Compound & Symmetry & Case & experiment & Functional & Remark & Result \\
\hline
Sc$_{4}$Cu$_{3}$ & R$\bar{3}$m & - & - & HSE & - & calculated band gap 0.00 eV \\
3R-tungsten disulfide & R3m & under 1.5 GPa & WS2 (P63/mmc) at ambient pressure: thermal conductivity 53 W/(m K) (bilayer), thermal conductivity 124 W/(m K) (in the basal plane, 295 K), thermal conductivity 2.9 W/(m K) (along c, 295 K, frequency-domain thermoreflectance) & PET-OMat-S+D3(BJ) (machine-learned potential) & - & mean lattice thermal conductivity at 300 K 126.5 W/(m K); lattice thermal conductivity across the c axis at 300 K 187.6 W/(m K); lattice thermal conductivity along the c axis at 300 K 4.378 W/(m K); mean lattice thermal conductivity at 300 K with a single isotope of each element 175.8 W/(m K) \\
ordered PbS$_{0.25}$Se$_{0.5}$Te$_{0.25}$ & P2/m & (001) biaxial strain, ε = +0.8% & - & GFN1-xTB (tight binding) & without LO-TO splitting & highest zone-center phonon frequency 223 cm-1 \\
AuCuGa$_{2}$TeSe$_{3}$ & Cm & - & - & r²SCAN & doubtful: the gap is so narrow that the bands may be inverted & mean electron effective mass 0.11 m_e \\
LaPdCuZn & R3m & - & - & DFT-LDA & - & volume 18.8 Å³/atom \\
Hf2Nb2CN3 & P4mm & - & - & r2SCAN+rVV10 & - & density of states within about 0.2 eV of the Fermi level 0.324 states/eV per atom \\
TiWSi & P4/nmm & - & - & HSE & - & formation energy -0.43 eV/atom \\
ordered W$_{0.25}$Mo$_{0.75}$N & P3m1 & - & - & MS0 & - & formation energy -0.02 eV/atom \\
TaGeP & P4/nmm & - & - & GGA-PBEsol & - & lowest optical phonon at the zone centre (negative if imaginary) 90.88 cm⁻¹ \\
K$_{2}$CaCdBiSb & I2$_{1}$2$_{1}$2$_{1}$ & - & - & optB88-vdW & - & volume 36.1 Å³/atom \\
CuGeAsS & R3m & - & - & r²SCAN & without LO-TO splitting & highest zone-center phonon frequency 379 cm-1 \\
AgCu$_{6}$In & P$\bar{6}$m2 & - & - & HSE & - & bulk modulus 110 GPa \\
HfTeSe & C2/m & (100) biaxial strain, ε = -0.75% & - & r2SCAN+D3(BJ) & - & longest distance from Te to its first shell of neighbours 2.885 Å; strain normal to the (100) plane 0.340 % \\
BaCaBiF & P4/nmm & - & - & PET-MAD-S 1.6 (machine-learned potential) & without LO-TO splitting & highest zone-center phonon frequency 225 cm-1 \\
Rb$_{4}$PI & R$\bar{3}$m & - & - & PET-OMat-S (machine-learned potential) & - & shear modulus (Hill average) 4.46 GPa; Young's modulus (Hill average) 11.38 GPa; elastic constant C11 16.02 GPa; elastic constant C12 7.74 GPa; elastic constant C13 5.09 GPa; elastic constant C33 10.81 GPa \\
La$_{2}$TiNbGe$_{2}$ & P$\bar{4}$m2 & - & - & PET-OMat-S (machine-learned potential) & - & shear modulus (Hill average) 25.68 GPa; Young's modulus (Hill average) 67.74 GPa; elastic constant C11 100.9 GPa; elastic constant C12 69.45 GPa; elastic constant C13 45.66 GPa; elastic constant C33 66.10 GPa \\
ordered PtSe$_{1.5}$Te$_{0.5}$ & P3m1 & - & - & optPBE-vdW & - & volume 23.0 Å³/atom \\
GaAl$_{2}$B$_{2}$As$_{5}$ & R3m & - & - & GGA-PBEsol & - & volume 19.0 Å³/atom \\
aluminum niobate & I$\bar{4}$m2 & (001) biaxial strain, ε = -1% & - & SCAN & - & energy relative to the unstrained cell 2.656 meV/atom; mean in-plane stress, positive in tension -3.520 GPa \\
FrYSe2 & R-3m & -0.8% uniaxial strain along [11-20] & - & DFT-LDA & - & calculated band gap 1.62 eV \\
strontium orthoplumbate & I4/mmm & - & Sr2PbO4 (Pbam): optical gap 1.75 eV (roughly, at room temperature, by diffuse reflectance, on a powder) & AM05 & - & calculated smallest direct gap 1.833 eV \\
FePb & P6/mmm & - & - & HSE & - & calculated band gap 0.00 eV \\
AlAsSiSe & P3m1 & - & - & r2SCAN+D4 & - & mean electron effective mass 0.49 m_e \\
Sr2Ni2Ru2Si3Ge & C2 & +0.75% biaxial strain in the (001) plane & - & r2SCAN+rVV10 & - & density of states within about 0.2 eV of the Fermi level 0.352 states/eV per atom; energy relative to the unstrained cell 1.195 meV/atom; mean in-plane stress, positive in tension 1.430 GPa \\
ordered Ge$_{0.5}$Sn$_{0.5}$S$_{1.5}$Te$_{0.5}$ & P3m1 & -1.5% biaxial strain in (0001), no Poisson relaxation & - & HSE06+D3(BJ) & - & density of states within about 0.2 eV of the Fermi level 0.220 states/eV per atom; energy relative to the unstrained cell 4.397 meV/atom; mean in-plane stress, positive in tension -2.212 GPa \\
chalcopyrite silver gallium telluride & - & (110) biaxial strain, ε = +1.5% & - & HSE & - & strain normal to the (110) plane -1.166 % \\
iron chromium sulfide & C2/m & under 6 GPa & - & GGA-PBEsol & - & density of states within about 0.2 eV of the Fermi level 0.594 states/eV per atom \\
VSnS$_{3}$Se & Pm & - & - & HISS & - & net magnetic moment 0.17 μB/atom \\
K3NaN4Cl2 & Cm & - & - & DFT-LDA & - & volume 19.7 Å³/atom \\
K$_{6}$F$_{4}$BrCl & C2/m & - & - & r²SCAN & - & mean electronic relative permittivity 2.089; long-wavelength refractive index (mean over directions) 1.446 \\
Hg2Ge2P3As & C2, no. 5 & - & - & r²SCAN & - & volume 23.1 Å³/atom \\
TaAu & P4/nmm & -1.2% strain applied along the [100] axis & - & EAM (force field) & - & volume 17.5 Å³/atom \\